Task: estimate the PBEsol result for NaK3S2O8 (space group P-3m1, no. 164) (at 7.5 GPa).
Answer: static k value 6

Q: What does PBEsol give for ordered Ga0.75Al0.25P (space group Amm2, no. 38)?
A: The static k value is 12.

Task: estimate the PBE result for zinc-blende GaP (space group F-43m).
Answer: static k value 13
As measured, it has a static permittivity of 11.1 (cubic).

Task: estimate the PBEsol result for MgSO4 (space group I-4, no. 82).
Answer: static k value 3
Experimentally, MgSO4 (phase not stated) has a static permittivity of 8.2 (298 K).

Task: estimate the PBE result for MgS (space group P3m1, no. 156).
Answer: static k value 7
Experimentally, MgS (rock salt, Fm-3m) has a static permittivity of 11.

Q: What does PBEsol give for LaOCl (space group P4/nmm, no. 129)?
A: The static k value is 15.
When LaOCl (P4/nmm) is measured, the static permittivity is 10.8 (nanostructure, along c).

Task: estimate the PBEsol result for ZnMg5S6 (space group C2/m, no. 12).
Answer: static k value 19

Task: estimate the PBE+D3(BJ) result for ZnCdBr2I2 (space group Pmm2, no. 25).
Answer: static k value 8

Task: estimate the PBE result for ordered Ga0.25Al0.75N (space group P-43m, no. 215) (+1% biaxial strain in the (001) plane).
Answer: static k value 9

Task: estimate the PBEsol result for ScLuO3 (space group P3m1) (+1.6% biaxial strain in the (0001) plane).
Answer: static k value 23

Q: What does PBE give for Li2SnN2 (space group P-3m1)?
A: The static k value is 18.

Q: What does LDA give for pyrite-type MgO2?
A: The static k value is 6.

Q: What does r2SCAN+D3(BJ) give for wurtzite AlN (space group P63mc) (-1.6% biaxial strain in the (10-10) plane)?
A: The static k value is 8.
Experimentally, unstrained AlN (hexagonal, P63mc) has a static permittivity of 8.5.

Task: estimate the PBE result for rock-salt LiH.
Answer: static k value 15
Measurements on LiH (Fm-3m) find a static permittivity of 12.9 (table mostly at 300 K).

Q: What does LDA give for AlB2N3 (space group P63mc, no. 186) (+0.5% biaxial strain in the (0001) plane)?
A: The static k value is 9.

Q: What does PBE give for sulvanite TaCu3S4?
A: The static k value is 6.